DFT results

Calculations on WRuO4 in No. 109 with PBEsol yield a volume of 11 Å³/atom.

Calculations on LaSrPTe in No. 160 with r2SCAN yield a volume of 32 Å³/atom.

With r2SCAN, we obtain for InTlCuAgTe4 in No. 82 a volume of 33 Å³/atom.

With r2SCAN, we obtain for Ge9C in No. 160 a volume of 21 Å³/atom.

With SOGGA, we obtain for stannite Cu2ZnGeSe4 in I-42m (+2% biaxial strain in the (001) plane) a volume of 21 Å³/atom. As measured, unstrained Cu2ZnGeSe4 (I-42m) has a volume of 21.73 Å³/atom (diffraction).

With r2SCAN+rVV10, we obtain for PbZnP2 in No. 122 a volume of 24 Å³/atom.

Calculations on MgSr2Sb2 in No. 36 (-1.6% uniaxial strain along [001]) with PBEsol yield a volume of 33 Å³/atom.

Calculations on B5N4P in No. 44 with N12 yield a volume of 7 Å³/atom.

With HISS, we obtain for CdMgGe2P3As in No. 1 a volume of 23 Å³/atom.

With PBEsol, we obtain for CsVP2 in Fd-3m a volume of 32 Å³/atom.

Calculations on CuBaP in No. 194 with vdW-DF3-opt2 yield a volume of 23 Å³/atom.

Calculations on ordered Zr0.5Ti0.5N in No. 187 with LDA yield a volume of 10 Å³/atom.

Calculations on AgI in No. 164 with r2SCAN+D3(BJ) yield a volume of 32 Å³/atom. In experiments on AgI (P6mm), the volume is 34.45 Å³/atom (diffraction).

Calculations on SnCdAu2S3Te in No. 8 with BEEF-vdW yield a volume of 28 Å³/atom.

With r2SCAN, we obtain for AlBP2 in No. 115 (at 12 GPa) a volume of 15 Å³/atom.

Calculations on MnAl2 in P4/mmm with LDA yield a volume of 15 Å³/atom.

Calculations on fluorite-type In2Au (-0.8% uniaxial strain along [111]) with HISS yield a volume of 23 Å³/atom. In experiments on unstrained In2Au (Fm-3m), the volume is 22.91 Å³/atom (diffraction).

Calculations on Pb3S2I2 in No. 12 with r2SCAN yield a volume of 36 Å³/atom.

Calculations on V3ZrCN3 in No. 38 with TM yield a volume of 10 Å³/atom.

Calculations on Mn3Nb2Sc in No. 123 (at 4 GPa) with PBEsol yield a volume of 14 Å³/atom.

With SevenNet-0 (machine-learned potential), we obtain for ordered In0.5Al0.5N in No. 26 (-0.8% biaxial strain in the (010) plane) a volume of 13 Å³/atom.

With PBEsol, we obtain for InGa2P3 in I-4m2 (-3% biaxial strain in the (001) plane) a volume of 21 Å³/atom.

Calculations on Al3PAs2 in No. 119 (-1% biaxial strain in the (001) plane) with SG4 yield a volume of 22 Å³/atom.

With MS1, we obtain for Al5Cu in No. 189 a volume of 15 Å³/atom.